Simulation summary

Crystal & Space group & Case & Method & Remark & Result & lab value \\
\hline
rhombohedral Ti$_{2}$SiN & R$\bar{3}$m & - & DFT-PBEsol & - & incompressibility 183 GPa & - \\
D022 vanadium trialuminide & - & +1% biaxial strain in the (110) plane & MACE-MPA-0 (machine-learned potential) & - & energy relative to the unstrained structure 2.831 meV/atom; average in-plane stress (tensile positive) 3.130 GPa & - \\
cubic Ag$_{3}$SO$_{4}$F & P$\bar{4}$3m & - & DFT-PBEsol & - & theoretical band gap 0.57 eV & - \\
triclinic C$_{9}$H$_{5}$N & P$\bar{1}$ & - & HSE06+BSE & - & binding energy E$_{bind}$ of the lowest momentum-direct exciton 1.762 eV; lowest bright exciton energy 2.583 eV & - \\
tetragonal ZrMn$_{2}$Cu$_{3}$ intermetallic & P4/mmm & - & DFT (r2SCAN) & doubtful: it includes the strain energy of another functional's geometry & formation energy per atom 0.01 eV/atom & - \\
hexagonal potassium barium antimonide KBaSb & P$\bar{6}$2m & - & MS2 & - & formation energy per atom -0.79 eV/atom & - \\
tetragonal NpPd$_{5}$Al$_{2}$ intermetallic & I4/mmm & - & PBEsol+SOC & not the ground state & density of states N(E) averaged over approximately E$_{F}$ ± 0.2 eV 0.922 states/eV per atom; maximum local spin moment 3.080 Bohr magnetons; maximum absolute site-resolved orbital moment m$_{orb}$ 4.049 Bohr magnetons & - \\
rhombohedral Sc$_{2}$C$_{3}$N$_{6}$ & R$\bar{3}$c & - & DFT (r2SCAN) & - & CBM effective mass 1.53 m₀ & - \\
tetragonal calcium cobalt arsenide Ca$_{2}$Co$_{3}$As$_{4}$ & P4mm & - & PBEsol+SOC & - & density of states N(E) averaged over approximately E$_{F}$ ± 0.2 eV 0.491 states/eV per atom; maximum local spin moment 0.498 Bohr magnetons; maximum absolute site-resolved orbital moment m$_{orb}$ 0.023 Bohr magnetons & - \\
tetragonal HfNbRuNi intermetallic & P4mm & - & M06-SX & - & average band velocity magnitude at E$_{F}$ 6.002 10⁵ m/s & - \\
Na2Ta2Se3S & P3m1 & +2% biaxial strain in the (0001) plane, other dimensions held & hybrid DFT (HSE06) & - & theoretical minimum direct band gap 1.277 eV; hole conductivity effective mass (directional harmonic mean) 0.601 m₀; energy relative to the unstrained structure 9.210 meV/atom; average in-plane stress (tensile positive) 3.838 GPa & - \\
Sc3Cu4 & I4/mmm & - & BLYP & - & net magnetic moment μ 0.11 μB per atom & - \\
cubic YbZn intermetallic & Pm$\bar{3}$m & on the lattice of YbPt & rVV10 & doubtful: the average over energy may be far from the value at the Fermi level itself, and can even change the other way & density of states N(E) averaged over approximately E$_{F}$ ± 0.2 eV 1.506 states/eV per atom & - \\
orthorhombic HoSI & Pmmn & - & DFT-PBEsol & - & net magnetic moment μ 1.33 μB per atom & - \\
tetragonal Ti$_{4}$WMn$_{5}$ intermetallic & P4/mmm & - & DFT (r2SCAN) & doubtful & incompressibility 155 GPa & - \\
Ti3Co5Al2 & P4/mmm & -1.2% biaxial strain in the (001) plane & DFT (r2SCAN) & - & density of states N(E) averaged over approximately E$_{F}$ ± 0.2 eV 0.362 states/eV per atom; spin polarisation near the Fermi level 75.22 %; maximum local spin moment 1.281 Bohr magnetons & - \\
hexagonal lithium niobium vanadium telluride Li$_{2}$NbVTe$_{4}$ & P$\bar{6}$m2 & - & DFT (r2SCAN) & doubtful: the gap is so narrow that the bands may be inverted & CBM effective mass 0.91 m₀ & - \\
hexagonal cesium manganese tribromide & P6$_{3}$/mmc & +2% biaxial strain in the (0001) plane & DFT-PBEsol & not the ground state; doubtful & hole conductivity effective mass (directional harmonic mean) 1.185 m₀ & - \\
Ag7In & Fmmm & on the lattice of Ag7Al & hybrid DFT (HSE06) & - & theoretical band gap 0.00 eV & - \\
tetragonal manganese beryllium zinc sulfide MnBeZn$_{2}$S$_{4}$ & I$\bar{4}$2m & on the lattice of MgBeZn2S4 & DFT (r2SCAN) & - & net magnetic moment μ 0.62 μB per atom & - \\
monoclinic tungsten tin platinum sulfide WSnPt$_{2}$S$_{8}$ & C2/m & - & DFT (r2SCAN) & - & mean atomic volume 21.7 Å^3/atom & - \\
trigonal zirconium molybdenum selenide ZrMo$_{2}$Se$_{8}$ & P$\bar{3}$m1 & - & rVV10 & - & lowest Γ-point phonon frequency excluding acoustic modes (imaginary reported as negative) -30.53 1/cm & - \\
monoclinic Mn$_{3}$Pd$_{7}$ intermetallic & C2/m & no spin & DFT (LDA) & - & density of states N(E) averaged over approximately E$_{F}$ ± 0.4 eV 1.669 states/eV per atom & - \\
trigonal niobium tungsten molybdenum sulfide NbWMoS$_{6}$ & P3m1 & - & rVV10 & - & mean atomic volume 18.9 Å^3/atom & - \\
trigonal manganese oxide Mn$_{6}$O & P$\bar{3}$1m & -2.25% uniaxial strain along [11-20] & PBEsol+DMFT & - & max. long-lived d moment (PM state) 0.638 Bohr magnetons; largest instantaneous d-shell magnetic moment 2.174 Bohr magnetons; m*/m$_{band}$ 1.833 & - \\
CuV2O6 & P-1 & -2.4% biaxial strain in the (001) plane & hybrid DFT (HSE06) & - & mean atomic volume 12.7 Å^3/atom & - \\
hexagonal tungsten disulphide & P$\bar{6}$m2 & - & r2SCAN+rVV10 & - & hole conductivity effective mass (directional harmonic mean) 0.868 m₀ & WS2 (single layer, P63/mmc): hole mass 0.4 m_e (monolayer, film, 110 K, ARPES) \\
trigonal RbCrS$_{2}$O$_{8}$ & P$\bar{3}$ & - & DFT (r2SCAN) & - & mean atomic volume 13.8 Å^3/atom & - \\
NiAs-type barium monoxide & - & - & HLE16 & - & CBM effective mass 0.69 m₀ & BaO (phase not stated): electron mass 0.86 m_e (500 to 700 K, polaron, Hall mobility) \\
orthorhombic chromium platinum boride Cr$_{2}$PtB$_{2}$ & Immm & on the lattice of Cr2NiB2 & DFT (LDA) & - & density of states N(E) averaged over approximately E$_{F}$ ± 0.2 eV 0.657 states/eV per atom & - \\
monoclinic MoAu$_{5}$ intermetallic & P2/m & +1.6% biaxial strain in the (001) plane, other dimensions held & HISS & - & density of states N(E) averaged over approximately E$_{F}$ ± 0.4 eV 0.281 states/eV per atom; maximum local spin moment 3.073 Bohr magnetons & - \\
monoclinic Pt$_{4}$SiGe$_{3}$ & Pm & -2% biaxial strain in the (100) plane & DFT (r2SCAN) & - & lattice parameter a 5.886 angstrom; unit cell dimension b 3.598 angstrom; c lattice constant 5.979 angstrom; calculated density 13.46 g/cm3; avg. NN distance r$_{NN}$ 2.467 angstrom; distance from platinum to the closest atom in its first coordination shell 2.408 angstrom & - \\